compound & space group & system & method & remark & result & expt. \\
\hline
tetragonal Hf$_{3}$MgS$_{6}$ & I4$_{1}$/amd & - & r²SCAN+rVV10 & - & current spin polarization (I$_{maj}$ − I$_{min}$)/(I$_{maj}$ + I$_{min}$) 0.00 %; r.m.s. velocity on the Fermi surface 3.10 10⁵ m/s; smallest principal plasma frequency 2.34 eV; ρλ product 30.1 10⁻¹⁶ Ω m²; best-axis ρλ product 29.5 10⁻¹⁶ Ω m²; ρ × λ (worst-case axis) 31.3 10⁻¹⁶ Ω m² & - \\
trigonal Tm$_{15}$H$_{4}$O$_{15}$F$_{11}$ & P3m1 & - & r²SCAN & - & incompressibility 151 GPa & - \\
monoclinic Sr$_{2}$Cs$_{6}$Si$_{2}$S$_{8}$IBr & P2$_{1}$ & - & HSE06 & - & calculated band gap E$_{g}$ 4.1 eV & - \\
tetragonal Ba$_{13}$O$_{12}$ & I4/m & - & r²SCAN & - & width of the transparency window above the lowest plasmon 3.40 eV; hyperbolic bandwidth 0.41 eV; CIE 1976 a,b chroma 7; lightness in CIE L*a*b* colour space 37; redness (a*) -1; yellowness (b*) -7 & - \\
monoclinic PtFeKO$_{4}$ & P2/c & (100) facet & r²SCAN+U & - & ionization potential 2.1 eV & - \\
hexagonal RaSiO$_{3}$ & P6$_{3}$/mmc & - & r²SCAN & - & incompressibility 105 GPa & - \\
trigonal Pt$_{3}$Te$_{4}$ & P$\bar{3}$m1 & - & r²SCAN+rVV10 & - & rigidity modulus 22 GPa; modulus of elasticity in tension 59 GPa & - \\
rhombohedral SnCuNiMg$_{2}$Sb & R3m & - & r²SCAN+rVV10 & - & second-highest principal plasma energy divided by the highest 1; solar absorptance of a flat surface 40 %; light transmittance τ$_{v}$ of a layer of thickness 10 nm under daylight illumination 62 %; negative of the ratio of the real to the imaginary part of the permittivity at 633 nm 0.23; reflectance (633 nm) 39 %; polarization contrast in reflectance at 633 nm 9 points & - \\
Ta2O3F3 & C2/c & - & r²SCAN & - & average volume per atom 16 Å^3/atom & - \\
Nb2Ge & P4/nmm & - & PBEsol & - & net magnetic moment μ 0.0 μB/atom & - \\
orthorhombic Y$_{3}$NaSe$_{4}$ & Cmmm & - & Meep, on r²SCAN & - & wire-grid polarizer extinction ratio at 248 nm 27.5 dB; transmittance of the wire-grid polariser at a wavelength of 248 nm 46 % & - \\
trigonal Nd$_{3}$ON$_{2}$ & P$\bar{3}$m1 & (01$\bar{1}$4) facet & r²SCAN & - & surface energy per unit area 1.1 J m-2 & - \\
tetragonal Ga$_{8}$Cu$_{2}$Ca & I4/mmm & (116) facet & r²SCAN & - & E$_{vac}$ − E$_{F}$ 4.4 eV & - \\
Cu7Al & Fm-3m & - & r²SCAN & - & r2SCAN square-wire resistivity ρ (w = 8 nm, T = 300 K, any SOC correction included) 13.3 μΩ·cm; Drude relaxation time at 300 K 22.3 fs; ρ$_{ph}$(77 K) from Ziman's formula (r2SCAN, with any SOC correction) 0.52 μΩ·cm; Drude plasma frequency calculated with r2SCAN 7.89 eV; r2SCAN phonon-limited temperature coefficient of resistivity α at 300 K with any correction for spin-orbit coupling 0.367 % per K; maximum-to-minimum directional resistivity ratio from r2SCAN with any spin-orbit coupling correction 1.00 & - \\
cubic pyrochlore Nb$_{2}$Cd$_{2}$O$_{7}$ & - & (331) facet & r²SCAN & may be polar & surface energy per unit area 1.3 J m-2 & - \\
trigonal Cu$_{2}$DyBS$_{4}$ & P3$_{1}$21 & (10$\bar{1}$0) facet & r²SCAN & - & surface energy per unit area 0.5 J m-2 & - \\
monoclinic PtPo$_{7}$O$_{16}$ & C2 & - & r²SCAN & - & average volume per atom 14 Å^3/atom & - \\
KSr3Ti2Ta2O12 & P-4m2 & start: r²SCAN & G0W0@r²SCAN & - & G0W0 electron lifetime at 2 eV 1.5 fs; G0W0 electron inelastic mean free path at 2 eV 0.3 nm; G0W0 electron inelastic mean free path at 5 eV 1.3 nm & - \\
trigonal Pt$_{2}$Re & P$\bar{3}$m1 & (01$\bar{1}$1) facet & LDA & - & E$_{vac}$ − E$_{F}$ 5.7 eV & - \\
CaGeO$_{3}$ wollastonite & P$\bar{1}$ & - & r²SCANh, of the electrons alone, at long wavelengths & - & birefringence Δn 0.025; optical index n 1.689 & - \\
rhombohedral ZrN & R$\bar{3}$m & - & r²SCAN+rVV10 & - & density 7.28 g/cm3; decomposition energy (negative if stable) 42 meV atom⁻¹; E$_{coh}$ 7.38 eV per atom; N(E$_{F}$) 0.28 per eV per atom & ZrN (NaCl type, Fm-3m): cohesive energy = 7.52 eV per atom; ZrN (cubic, Fm-3m): density = 7.32 g/cm³ (293 K) \\
monoclinic Ti$_{4}$Sc$_{7}$N$_{12}$ & C2/m & (201) facet & r²SCAN & - & surface energy per unit area 1.2 J m-2 & - \\
α-Mg$_{3}$Sb$_{2}$ & - & temperature: 300 & r²SCAN & - & phonon thermal conductivity κ$_{ph}$ in the direction where it is highest, from the Boltzmann equation with r2SCAN at 300 K 1.49 W m⁻¹ K⁻¹; isotropic average of the lattice thermal conductivity tensor at 300 K without isotopic disorder (phonon Boltzmann equation, r2SCAN meta-GGA) 1.41 W m⁻¹ K⁻¹; Γ$_{4ph}$/Γ$_{total}$ of heat-carrying phonons at 300 K (r2SCAN, BTE) 16.5 %; phonon mean free path at 50% cumulative lattice thermal conductivity at 300 K (BTE, r2SCAN) 7.1 nm; lattice thermal conductivity along the a axis at 300 K from the Boltzmann transport equation with r2SCAN 1.34 W m⁻¹ K⁻¹; lattice contribution to the thermal conductivity along b at 300 K (Boltzmann transport, r2SCAN meta-GGA) 1.34 W m⁻¹ K⁻¹ & thermal conductivity = 1.55 W/(m K) (single crystal, in the basal plane, steady state below 300 K) \\
monoclinic CsRb$_{2}$Hf$_{3}$Ge$_{3}$TaO$_{16}$ & Cm & - & r²SCANh, of the electrons alone, at long wavelengths & - & optical index n 1.575; birefringence Δn 0.013 & - \\